DFT results

formula; space group; case; functional; remark; result; lab value
Cu3Te2; P-3m1; -; PET-OMAD-S (machine-learned potential); -; "shear modulus (Hill average) 21.78 GPa; Young's modulus (Hill average) 59.57 GPa; elastic constant C11 94.54 GPa; elastic constant C12 61.33 GPa; elastic constant C13 60.87 GPa; elastic constant C33 126.5 GPa"; -
mercury telluride; F-43m; at 4 GPa; DFT (PBEsol); -; "shear modulus (Hill average) 12.27 GPa; Young's modulus (Hill average) 34.52 GPa; elastic constant C11 70.23 GPa; elastic constant C12 57.37 GPa; elastic constant C44 18.89 GPa; Poisson's ratio (Hill average) 0.407"; "HgTe (F-43m) at ambient pressure: shear modulus = 14.7 GPa, Young's modulus = 39.4 GPa (290 K, Hill average from single-crystal stiffnesses), C44 = 20.4 GPa (single crystal, 290 K), Poisson's ratio = 0.35 (290 K, Hill average from single-crystal stiffnesses); HgTe (zincblende, F-43m) at ambient pressure: C11 = 54.8 GPa (290 K), C12 = 38.1 GPa (290 K)"
Ag2AuPt; P4mm; -; EAM (force field); -; "shear modulus (Hill average) 36.04 GPa; Young's modulus (Hill average) 98.92 GPa; elastic constant C11 211.7 GPa; elastic constant C12 91.03 GPa; elastic constant C13 111.5 GPa; elastic constant C33 136.0 GPa"; -
CsInO8W2; P-3m1; -; DFT (PBEsol); -; "shear modulus (Hill average) 15.71 GPa; Young's modulus (Hill average) 39.39 GPa; elastic constant C11 76.14 GPa; elastic constant C12 34.67 GPa; elastic constant C13 12.23 GPa"; -
AsCd4P2Rb; R-3m; -; PBEsol+D3(BJ); -; "shear modulus (Hill average) 25.21 GPa; Young's modulus (Hill average) 64.53 GPa; elastic constant C11 97.90 GPa; elastic constant C12 44.83 GPa; elastic constant C13 25.96 GPa; elastic constant C33 65.52 GPa"; -
In6NP5; Pmm2; -; GFN1-xTB (tight binding); -; "shear modulus (Hill average) 25.60 GPa; Young's modulus (Hill average) 68.08 GPa; Poisson's ratio (Hill average) 0.329; Vickers hardness (empirical estimate) 3.866 GPa; longitudinal speed of sound in a polycrystal 4.598 km/s; transverse speed of sound in a polycrystal 2.319 km/s"; -
GeMoSiZr; Pmm2; -; PET-OMAD-S (machine-learned potential); doubtful: it relaxed to a cell whose proportions differ from the given one's by over 8%; "shear modulus (Hill average) 53.34 GPa; Young's modulus (Hill average) 141.6 GPa; Poisson's ratio (Hill average) 0.327; longitudinal speed of sound in a polycrystal 5.428 km/s; transverse speed of sound in a polycrystal 2.752 km/s; elastic Debye temperature 357.4 K"; -
AuI4Rb3; Cmmm; -; PET-OMat-S (machine-learned potential); doubtful: it relaxed to a cell whose proportions differ from the given one's by over 8%; "shear modulus (Hill average) 2.73 GPa; Young's modulus (Hill average) 6.89 GPa; Poisson's ratio (Hill average) 0.262; longitudinal speed of sound in a polycrystal 1.534 km/s; transverse speed of sound in a polycrystal 0.872 km/s; elastic Debye temperature 75.63 K"; -
alpha-B; R-3m; -; DFT (PBEsol); -; "shear modulus (Hill average) 204.1 GPa; Young's modulus (Hill average) 466.9 GPa; elastic constant C11 471.4 GPa; elastic constant C12 113.2 GPa; elastic constant C13 46.94 GPa"; B (phase not stated): shear modulus = 165.3 GPa (fiber), Young's modulus = 400 GPa (fiber, tensile)
ordered Cs0.5K0.5HS; Pm; -; PET-OMat-S (machine-learned potential); -; "shear modulus (Hill average) 4.03 GPa; Young's modulus (Hill average) 10.79 GPa; Poisson's ratio (Hill average) 0.339; longitudinal speed of sound in a polycrystal 2.699 km/s; transverse speed of sound in a polycrystal 1.331 km/s; elastic Debye temperature 144.8 K"; -
ordered In0.5Al0.5P0.5Sb0.5; P-4m2; -; DFT-LDA; -; "shear modulus (Hill average) 31.45 GPa; Young's modulus (Hill average) 81.10 GPa; elastic constant C11 114.4 GPa; elastic constant C12 29.71 GPa; elastic constant C13 49.57 GPa"; -
Al2Se3TeZn; P1; -; DFT (PBEsol); -; "shear modulus (Hill average) 23.81 GPa; Young's modulus (Hill average) 59.64 GPa; Poisson's ratio (Hill average) 0.252; longitudinal speed of sound in a polycrystal 3.971 km/s; transverse speed of sound in a polycrystal 2.285 km/s; elastic Debye temperature 257.8 K"; -